Simulation summary

Q: What does r2SCAN meta-GGA give for delafossite CuAlO2 (space group R-3m)?
A: The cell length a is 2.843 Å, the length of lattice vector c is 16.97 Å, the calculated density is 5.138 g/cm³, the average nearest-neighbor distance is 1.875 Å and the mean separation ⟨d⟩ between aluminum and its 6 closest neighbors is 1.903 Å.
In the lab, it shows a = 2.863, c = 16.979 Å (diffraction) and a density of 5.104 g/cm³ (rhombohedral, X-ray).

Q: What does HSE06 hybrid DFT give for Cu2SiS3 (space group Imm2) (-2.25% biaxial strain in the (010) plane)?
A: The cell length a is 3.541 Å, the b-axis lattice constant is 11.18 Å, the length of lattice vector c is 5.244 Å, the calculated density is 4.021 g/cm³, the average nearest-neighbor distance is 2.171 Å and the smallest first-neighbour distance of silicon is 2.081 Å.
Experiment gives unstrained Cu2SiS3 (tetragonal) a density of 3.63 g/cm³ (300 K, low-temperature allotrope).

Q: What does r2SCAN meta-GGA give for AlB<sub>3</sub>N<sub>4</sub> (space group P-4m2, tetragonal) (at 6 GPa)?
A: The cell length a is 2.654 Å, the length of lattice vector c is 7.724 Å, the calculated density is 3.523 g/cm³, the average nearest-neighbor distance is 1.617 Å, the smallest first-neighbour distance of boron is 1.588 Å and the longest B–X distance (X = first-shell neighbor) is 1.597 Å.

Q: What does HSE06 hybrid DFT give for hafnium tin platinum sulfide (Hf<sub>2</sub>SnPtS<sub>8</sub>) (space group C2/m, monoclinic)?
A: The cell length a is 12.25 Å, the b-axis lattice constant is 7.299 Å, the length of lattice vector c is 7.247 Å, the calculated density is 5.686 g/cm³, the average nearest-neighbor distance is 2.458 Å and the lattice parameter β (conventional cell) is 123.3 °.

Task: estimate the r2SCAN meta-GGA result for NiSn intermetallic (space group P6<sub>3</sub>/mmc, hexagonal) (+0.75% uniaxial strain along [0001]).
Answer: cell length a 3.936 Å, length of lattice vector c 5.081 Å, calculated density 8.641 g/cm³, average nearest-neighbor distance 2.572 Å, smallest first-neighbour distance of tin 2.604 Å and longest Sn–X distance (X = first-shell neighbor) 2.604 Å
In experiments on unstrained NiSn (NiAs type, P63/mmc), a = 4.048, c = 5.123 Å (298 K).

Q: What does r2SCAN meta-GGA give for MgScZr intermetallic (space group P4/nmm, tetragonal)?
A: The cell length a is 3.239 Å, the length of lattice vector c is 13.38 Å, the calculated density is 3.797 g/cm³ and the average nearest-neighbor distance is 3.150 Å.

Task: estimate the r2SCAN meta-GGA result for half-Heusler SnRhNb.
Answer: cell length a 6.168 Å, calculated density 8.902 g/cm³, average nearest-neighbor distance 2.671 Å, smallest first-neighbour distance of rhodium 2.671 Å and longest Rh–X distance (X = first-shell neighbor) 2.671 Å
Measurements on SnRhNb (F-43m) find a = 6.132 Å (diffraction) and a density of 9.06 g/cm³ (AgAsMg type, powder, X-ray density).

Task: estimate the r2SCAN meta-GGA result for strontium palladium gold germanide (SrPdAuGe<sub>2</sub>) (space group F222, orthorhombic).
Answer: cell length a 6.336 Å, b-axis lattice constant 6.349 Å, length of lattice vector c 10.24 Å, calculated density 8.647 g/cm³, average nearest-neighbor distance 2.737 Å and mean separation ⟨d⟩ between germanium and its 5 closest neighbors 2.578 Å

Q: What does r2SCAN meta-GGA give for TiPSe (space group Immm, orthorhombic)?
A: The cell length a is 3.400 Å, the b-axis lattice constant is 4.853 Å, the length of lattice vector c is 12.11 Å, the calculated density is 5.246 g/cm³ and the average nearest-neighbor distance is 2.506 Å.

Q: What does r2SCAN meta-GGA give for TiMo2TaSi4 (space group Pmm2) (-3% uniaxial strain along [010])?
A: The cell length a is 3.160 Å, the b-axis lattice constant is 7.726 Å, the length of lattice vector c is 4.853 Å, the calculated density is 7.471 g/cm³, the average nearest-neighbor distance is 2.571 Å and the smallest first-neighbour distance of silicon is 2.553 Å.

Task: estimate the r2SCAN meta-GGA result for Al2Tl2SSe3 (space group P3m1).
Answer: cell length a 3.724 Å, length of lattice vector c 15.38 Å, calculated density 6.579 g/cm³ and average nearest-neighbor distance 2.722 Å

Task: estimate the HSE06 hybrid DFT result for ordered In<sub>0.2</sub>Al<sub>0.8</sub>P (space group R3m, rhombohedral) (at 3 GPa).
Answer: cell length a 3.886 Å, length of lattice vector c 47.70 Å, calculated density 3.015 g/cm³, average nearest-neighbor distance 2.357 Å, smallest first-neighbour distance of phosphorus 2.329 Å and longest P–X distance (X = first-shell neighbor) 2.518 Å